Lu1 Ni1 P1(110) surface (#216), thickness t = 10.2 Å | LDA | work function 3.8 eV
C12 Li1 (#191), two-dimensional structure, 1L nanosheet | LDA | work function 3.6 eV
Cu3 Pt1(110) surface (#47), thickness t = 4.3 Å | PBE | work function 5.2 eV
rock salt TaC(001) surface, thickness t = 11.1 Å | PBEsol | work function 3.7 eV [experiment: work function 4.3 eV ((001) face, experiment quoted from Aizawa)]
Si6 Ta1 W2(100) surface (#12), thickness t = 7.9 Å | r²SCAN | work function 4.4 eV
trigonal IrTe₂(10-10) surface, thickness t = 10.2 Å | PBE | work function 4.7 eV [experiment: IrTe2 (P-3m1): work function 5.3 eV (single crystal, (001) face, 298 K, photoemission secondary-electron edge)]
Ge2 Ni1 Pt1(010) surface (#26), thickness t = 6.0 Å | PBE | work function 4.6 eV
Au3Cu (Pm-3m), (111) surface, 4.6 Å film | r²SCAN (remark: doubtful) | work function 5.3 eV
Ag1 Cs1 F3(100) surface (#140), thickness t = 12.6 Å | r²SCAN | work function 6.4 eV
Ga2 Li3(0001) surface (#166), thickness t = 18.4 Å | r²SCAN | work function 4.3 eV
PtSb2 (P-3m1), (11-20) surface, 5.9 Å film | PBEsol | work function 4.9 eV
C1 Si1(11-20) surface (#166), thickness t = 4.6 Å | PBE | work function 4.4 eV [experiment: C1 Si1 (phase not stated): work function 3.5 eV (effective Richardson value, thermionic emission)]
Al1 N3 Sc2(001) surface (#139), thickness t = 19.5 Å | LDA | work function 3.5 eV
Ag1 Al2 Co1(110) surface (#123), thickness t = 6.0 Å | PBEsol | work function 4.8 eV
Nb1 Sb2 Ta1(100) surface (#44), thickness t = 9.2 Å | HSEsol | work function 4.8 eV
C3 Hf2 Ti1(110) surface (#139), thickness t = 4.5 Å | r²SCAN | work function 3.2 eV
L12 PtAu3 (Pm-3m), (111) surface, 9.3 Å film | LDA | work function 5.8 eV
Ga1 Se1 Te1 Tl1 (#160), two-dimensional structure, 3 layers thick | PBE+D3(BJ) (remark: doubtful) | work function 4.6 eV
Mo1 S1 Se1, Cl incorporated on the Se sublattice in a sheet, with 25% chlorine | PBEsol (remark: doubtful) | work function 4.0 eV
C1 Ge2 Si1(11-20) surface (#156), thickness t = 5.3 Å | LDA | work function 5.0 eV
RhCu (P-6m2), (11-20) surface, 5.3 Å film | PBE | work function 4.6 eV
BiTeCl (P63mc), sheet, 4 layers | LDA (remark: doubtful) | work function 7.1 eV [experiment: BiTeCl (P63mc): work function 4.5 eV ((001) face, 300 K, secondary photoelectron cutoff)]
trigonal Te (P3121), (0001) surface, 17.9 Å film | HSE06 | work function 5.2 eV [experiment: Te (P3121): work function 4.8 eV (photoelectric)]
Mo1 Pb2(0001) surface (#180), thickness t = 12.6 Å | r²SCAN | work function 4.1 eV